First-principles data

Q: What does DFT (PBE) give for Hf3Zn (Pmm2, no. 25)?
A: The D(E) averaged from about 0.2 eV below to about 0.2 eV above E_F is 0.919 states/eV per atom and the average electron speed at the Fermi level is 2.081 10⁵ m/s.

Q: What does DFT (PBE) give for Hf2N4RuZr (Pmmm, no. 47) (-0.8% biaxial strain in the (001) plane)?
A: The D(E) averaged from about 0.2 eV below to about 0.2 eV above E_F is 0.350 states/eV per atom, the energy relative to the unstrained structure is 2.342 meV per atom and the average in-plane stress (σ_xx + σ_yy)/2 (tensile > 0) is -4.008 GPa.

Task: estimate the DFT (PBE) result for beta-Si3N4 (P63/m) (started as P63/m).
Answer: ΔH_f -1.09 eV atom⁻¹
In the lab, it shows a formation enthalpy of -828 kJ/mol (powder, 298.15 K, fluorine combustion calorimetry).

Q: What does DFT-LDA give for CdHgS2 (P3m1, no. 156) (+1.5% biaxial strain in the (0001) plane, other dimensions held) (remark: without LO-TO splitting)?
A: The ω_max(Γ) is 296 cm⁻¹.

Task: estimate the DFT (PBE) result for HgSe2Zn (R3m, no. 160) (+2.4% biaxial strain in the (11-20) plane, other dimensions held).
Answer: nearest-neighbor distance averaged over all atoms 2.579 Å, shortest Hg–X distance (X in the first shell) 2.708 Å and distance from Hg to its farthest first-shell neighbor 2.732 Å

Q: What does EAM (force field) give for Al6TiW (P4/mmm, no. 123) (-2.4% biaxial strain in the (001) plane, other dimensions held) (remark: doubtful: it relaxed to a cell whose proportions differ from the given one's by over 8%)?
A: The energy relative to the unstrained structure is 13.77 meV per atom and the average in-plane stress (σ_xx + σ_yy)/2 (tensile > 0) is -6.016 GPa.

Q: What does PBE+U give for F4FeMg (Cmmm, no. 65)?
A: The Hill shear modulus is 37.30 GPa, the Hill Young's modulus E_H is 99.11 GPa and the maximum local spin moment is 3.814 Bohr magnetons.

Q: What does revPBE+U+D3(BJ)-ATM give for Mg3O4Zn (Pm-3m, no. 221)?
A: The total energy with respect to the R-3m structure is -0.67 meV per atom.

Task: estimate the PET-MAD-S 1.6 (machine-learned potential) result for AlGa5N6 (P3m1, no. 156).
Answer: volume per atom 11.2 Å³ per atom

Task: estimate the PET-MAD-S 1.6 (machine-learned potential) result for AlGa3N8Y4 (P-4, no. 81).
Answer: ΔH_f -1.21 eV atom⁻¹

Task: estimate the DFT (PBE) result for BaSrZr2O6 (P4/mmm) (+0.75% biaxial strain in the (001) plane).
Answer: electron band mass 0.50 m₀

Q: What does hybrid DFT (HSE06) give for an ultrathin sheet of PtSe4Zr?
A: The ionization potential (IP) is 5.37 eV.